According to r2SCAN meta-GGA, ThNi8Si4B (I4/mcm) has a volume of 11.8 Å³ per atom.

At the r2SCAN+rVV10 level, Cs1 S6 Ta3 (P-62m) shows a volume of 25.5 Å³ per atom.

At the r2SCAN meta-GGA level, Co1 Cs2 F6 (I4/mmm) shows a volume of 19.6 Å³ per atom. In experiments on Co1 Cs2 F6 (Fm-3m), the volume is 19.68 Å³/atom (diffraction).

According to PBE0, Ba1 F8 Lu2 (C2) has a volume of 17.3 Å³ per atom.